First-principles data

We ran PBEsol0 on a He_i[0] center in monoclinic MgMnCo3O8 [C2] (simulation box of 26 atoms) (remark: doubtful) and found that its calculated largest Eg near the Fermi energy is 2.891 eV.

We ran r2SCAN+rVV10 on a neutral Te vacancy in Ba2La2CoTe2O12 [R-3] (38-atom cell) (remark: doubtful: the run may have ended in a false, metastable or unconverged electronic or spin state) and found that its calculated largest Eg near the Fermi energy is 0.605 eV and its calculated gap between the highest occupied and lowest unoccupied levels is 0.000 eV.

When a Br_Cl center (next to 1 V) in orthorhombic K2VCl3F [Immm] (1 out of 15) is calculated with HSE12 (remark: not the ground state), the calculated largest Eg near the Fermi energy is 4.034 eV, the calculated gap between the highest occupied and lowest unoccupied levels is 4.034 eV, the M_tot per cell is 15 μB and the maximum local spin moment is 2.413 μB.

When a Se_Br center in rhombohedral RbZn2BO3Br2 [R32] (1 out of 8) is calculated with DFT-HSE06, the calculated largest Eg near the Fermi energy is 2.788 eV, the calculated gap between the highest occupied and lowest unoccupied levels is 1.367 eV, the M_tot per cell is 1 μB and the maximum local spin moment is 0.531 μB. Measurements on undoped RbZn2BO3Br2 (R32) find an optical gap of 5.79 eV (UV absorption edge).

When orthorhombic silicon dioxide (SiO2) [Ibam] is calculated with TASK, the calculated largest Eg near the Fermi energy is 8.701 eV and the calculated gap between the highest occupied and lowest unoccupied levels is 8.701 eV. As measured, SiO2 (phase not stated) has a band gap of 9.0 eV (300 K).

When a Se_Cl center (6-fold site) in tetragonal ordered Cs0.5Li0.5Cl [P4/nmm] (1 out of 16) is calculated with DFT-PBEsol, the calculated largest Eg near the Fermi energy is 3.971 eV and the calculated gap between the highest occupied and lowest unoccupied levels is 0.000 eV.

We ran evGW0@r2SCAN on 2H-carborundum and found that its calculated largest Eg near the Fermi energy is 3.214 eV and its calculated gap between the highest occupied and lowest unoccupied levels is 3.214 eV. Experiment gives it a band gap of 3.33 eV (2H).

We ran DD-PBE0 on a Se_O center in rhombohedral Ba2LaTaO6 [R-3] (1 out of 18) and found that its calculated largest Eg near the Fermi energy is 4.306 eV and its calculated gap between the highest occupied and lowest unoccupied levels is 4.306 eV.

We ran optB88-vdW on Ba3ZnO4 [R-3c] and found that its calculated largest Eg near the Fermi energy is 2.118 eV and its calculated gap between the highest occupied and lowest unoccupied levels is 2.118 eV.

We ran DFT-HSE06 on Be substituting for Al (site 2 of 5) in GaAl5As3Sb3 [Pm] (1 in 20) and found that its calculated largest Eg near the Fermi energy is 1.270 eV and its calculated gap between the highest occupied and lowest unoccupied levels is 0.000 eV.

We ran r2SCAN+D3(BJ) on a P_Te center (6-fold site) in triclinic arsenic(III) telluride (As2Te3) [P-1] (1 out of 21) and found that its calculated largest Eg near the Fermi energy is 0.569 eV and its calculated gap between the highest occupied and lowest unoccupied levels is 0.000 eV. Experiment gives undoped As2Te3 (monoclinic, C2/m) a band gap of 1.0 eV (0 K).

When a P_O center (next to 1 Mg and 3 Ti) in karrooite (magnesium dititanate) [Cmcm] (1 out of 30) is calculated with HISS, the calculated largest Eg near the Fermi energy is 2.790 eV, the calculated gap between the highest occupied and lowest unoccupied levels is 2.790 eV, the M_tot per cell is 1 μB and the maximum local spin moment is 0.496 μB. In the lab, undoped MgTi2O5 (Cmcm) shows a band gap of 3.6 eV (298 K).